Computed values

Formula & Symmetry & Method & Remark & Formation energy per atom [eV/atom] & expt. \\
\hline
RuPt & P-6m2, #187 & vdW-DF-cx & doubtful: it includes the strain energy of another functional's geometry & 0.1 & - \\
SnGeSi$_{2}$O$_{8}$ & P1, #1 & DFT-PBE & - & -2.0 & - \\
TaNb$_{3}$S$_{8}$ & P-3m1, #164 & DFT-r2SCAN & doubtful: it includes the strain energy of another functional's geometry & -1.1 & - \\
double perovskite NaBa$_{2}$ReO$_{6}$ & - & MACE-MPA-0 (machine-learned potential) & - & -2.4 & - \\
kyanite (Al2SiO5) & P-1 & DFT (LDA) & doubtful: it includes the strain energy of another functional's geometry & -3.3 & formation enthalpy -2594 kJ/mol (298 K, NIST-JANAF thermochemical tables) \\
ThCr2Si2-type BaRu$_{2}$As$_{2}$ & I4/mmm, #139 & DFT-r2SCAN & doubtful: it includes the strain energy of another functional's geometry & -0.8 & - \\
WMo$_{2}$VS$_{3}$O$_{5}$ & Cm, #8 & DFT-r2SCAN & doubtful: it includes the strain energy of another functional's geometry & -1.6 & - \\
K2WCl6 & Fm-3m & PET-MAD-S 1.6 (machine-learned potential) & - & -1.6 & formation enthalpy -1380 kJ/mol (single crystal, 298 K) \\
In$_{4}$PbTe$_{3}$ & I4/mcm, #140 & optB88-vdW & - & -0.3 & - \\
VCrAs2 & Pmc21 & DFT-PBEsol & - & -0.4 & - \\
HfTiSi$_{2}$Ge$_{2}$ & P2, #3 & DFT-r2SCAN & - & -0.4 & - \\
zirconium chloronitride & R-3m, #166 & PBE+D3(BJ) & - & -1.9 & - \\